crystal; symmetry; theory; volume [Å³ per atom]; observed
Au4Sc5Zr; P4/mmm; PBEsol; 20; -
BaTa2Se3S3; Cm; r2SCAN; 28; -
MoPt2Si3; Pmc2_1; MACE-MPA-0 (machine-learned potential); 15; volume = 14.57 Å³/atom (293 K, diffraction)
Hf6MnZn5; Immm; r2SCAN; 17; -